Computed values

formula; symmetry; functional; remark; theoretical band gap [eV]; measured
Ca3Si2Te6; P-31c; HSE06; -; 2.42; -
indium(II) selenide; P-3m1; HSE06 with spin-orbit coupling; -; 1.12; InSe (phase not stated): band gap 1.26 eV (direct)
divanadium pentoxide; P4_122; HSE06; -; 2.85; V2O5 (Pmmn): optical gap 2.31 eV (powder, diffuse reflectance)
TlCu9MgMnSb4S13; C2; HSE06; -; 1.76; -
Ba7Sr6Hg(O2)14; P-1; an optimally tuned hybrid with spin-orbit coupling; -; 4.87; -
VFe; Pm-3m; r2SCAN; -; 0.00; -
clinopyroxene zinc metasilicate; C2/c; r2SCAN; -; 4.20; -
Y2Hf3N6; C2/m; HSE06; -; 1.47; -
Rb8Pd3PtGe4O16; P-4; HSE06; -; 1.28; -
IrSiTe3; R-3; HSE06+D3; -; 0.49; -
La2Sn3N6; C2/m; r2SCAN; -; 1.93; -
Ca3Ga3Ge2SbO14; P321; G0W0 with spin-orbit coupling; -; 5.90; -
Pb8Tb18RuI18; P-3m1; HSE06; 4f levels left out; 0.00; -
SrLaSc3RuSn2; Pnma; r2SCAN; -; 0.00; -
La23GdO32Cl8; P4mm; HSE06; -; 3.85; -
rutile TaO2; P42/mnm; r2SCAN; -; 0.00; TaO2 (P42/mnm): band gap 0.3 eV (film, spectroscopic ellipsometry)
Ga2TaSbO8; C2/c; r2SCAN; -; 3.65; -
caesium tellurite; P321; r2SCAN; -; 3.90; -
KNbO2; R-3m; HSE06; -; 0.00; -
CsB4C2N3; C2/c; r2SCAN; -; 1.91; -
Tl2GeO3; Pnma; HSE06; -; 3.31; -
YSi4; P-3m1; r2SCAN; -; 0.00; -
Ca3Pd2C12; R-3m; r2SCAN; -; 0.00; -
KTiAs2; P63/mmc; r2SCAN; -; 0.00; -
(AsF5)15(PF5); P-6m2; HSE06; -; 7.21; -
LiTl2In3F12; P2_1/c; r2SCAN+rVV10; -; 4.31; -
Cd7ZnSe8S8; R3; G0W0 with spin-orbit coupling; -; 1.99; -
gallium sesquioxide; C2/m; HSE06; -; 3.43; Ga2O3 (β, C2/m): band gap 5.0 eV
Sr4GeP4; P-43n; HSE06; -; 1.76; -
Sr15GeO16; R3m; G0W0 with spin-orbit coupling; -; 4.14; -
Sr6Ni3O11; Immm; r2SCAN; -; 0.00; -
LaNd2TaO7; Cmcm; HSE06; 4f levels left out; 5.11; -